Compound & Space group & System & Method & Remark & Result & observed \\
\hline
ordered GaAs0.5P0.25Sb0.25 & I-4 & - & GFN1-xTB (tight binding) & - & atomic volume 24.7 Å³/atom & - \\
AgMgBi & F-43m & pressurized to 3 GPa & DFT (PBEsol) & - & minimum optical phonon frequency ω_min at the Γ point (imaginary modes negative) 130.4 cm-1 & - \\
ordered BaGa2Te1.5Se2.5 & Pm & - & DFT-LDA & - & electron effective mass m* 0.30 m_e & - \\
ZrTiZn & I4mm & - & WC & - & density of states N(E) averaged over approximately EF ± 0.2 eV 1.126 states/eV per atom; mean carrier speed at the Fermi energy 2.705 10⁵ m/s & - \\
BaAuPb3 & I4mm & - & DFT (PBEsol) & - & atomic volume 30.9 Å³/atom & - \\
Na2SrMgBi2 & P-4m2 & - & MACE-MPA-0 (machine-learned potential) & - & B0 20 GPa & - \\
Na2In2OSe3 & C2 & - & DFT (r2SCAN) & - & calculated density 4.276 g cm⁻³; mean nearest-neighbour (NN) spacing 2.337 Å; unit-cell parameter a 11.43 Å; b 6.493 Å; c lattice constant 6.315 Å; lattice angle β of the conventional cell 118.8 deg & - \\
Rb2AuBi & Cmcm & - & TASK & - & electron effective mass m* 0.55 m_e & - \\
YScAgIn & F-43m & - & hybrid DFT (HSE06) & doubtful: it includes the strain energy of another functional's geometry & formation energy -0.47 eV atom⁻¹ & - \\
ScHfRuNi & F-43m & - & DFT (PBEsol) & - & atomic volume 15.8 Å³/atom & - \\
Sr2PtAu3 & R-3m & - & DFT (PBEsol) & - & formation energy -0.66 eV atom⁻¹ & - \\
La6MnZnN2 & I4/mmm & under biaxial strain of -1.2% in the (110) plane & MACE-MPA-0 (machine-learned potential) & - & atomic volume 24.4 Å³/atom & - \\
LiCuGa2Se4 & I-42m & - & DFT (PBEsol) & - & electron effective mass m* 0.10 m_e & - \\
Cs3TlF4 & R3m & - & optB88-vdW & - & C13 25.50 GPa; C33 36.49 GPa; C44 13.77 GPa; polycrystalline Poisson's ratio ν (Hill average) 0.350; polycrystalline longitudinal sound velocity 2.802 km/s; vt (polycrystal) 1.346 km/s & - \\
Sc2NiAg & P4/mmm & - & hybrid DFT (HSE06) & - & Debye temperature from elastic wave velocities 322.8 K & - \\
TiMoGeC3 & P3m1 & +1.6% biaxial strain in (0001), no Poisson relaxation & DFT (r2SCAN) & - & density of states N(E) averaged over approximately EF ± 0.4 eV 0.179 states/eV per atom; E(ε) − E(0) 9.455 meV per atom; average of the two in-plane principal stresses (tension taken as positive) 7.152 GPa & - \\
PtIr2Cu3 & P-6m2 & - & DFT (PBEsol) & - & minimum optical phonon frequency ω_min at the Γ point (imaginary modes negative) 42.20 cm-1 & - \\
Cs2CaH2F2 & I4/mmm & pressurized to 1 GPa & hybrid DFT (HSE06) & - & minimum optical phonon frequency ω_min at the Γ point (imaginary modes negative) 52.39 cm-1 & - \\
Mg2ZnO3 & Cc & +2.4% biaxial strain in (001), no Poisson relaxation & DFT (r2SCAN) & - & E(ε) − E(0) 12.90 meV per atom; average of the two in-plane principal stresses (tension taken as positive) 6.943 GPa & - \\
calcite-type GaBO3 & - & - & DFT (r2SCAN) & - & modulus of rigidity (Hill average) 117.5 GPa; Young's modulus (Voigt–Reuss–Hill average) 297.9 GPa; C11 456.1 GPa; C12 162.5 GPa; C13 114.3 GPa; C33 288.5 GPa & - \\
TaGe & P-6m2 & - & RPA@r2SCAN & - & formation energy -0.17 eV atom⁻¹ & - \\
HfPtSe3Te & P3m1 & under biaxial strain of +0.75% in the (0001) plane & LDA (VWN) & - & density of states N(E) averaged over approximately EF ± 0.2 eV 0.159 states/eV per atom & - \\
ZnSe & R3m & - & DFT-LDA & - & atomic volume 21.8 Å³/atom & ZnSe (F-43m): volume = 22.55 Å³/atom (diffraction) \\
ordered Mo0.75W0.25O3 & P1 & under biaxial strain of +1.5% in the (001) plane & PET-OMAD-S (machine-learned potential) & - & atomic volume 13.7 Å³/atom & - \\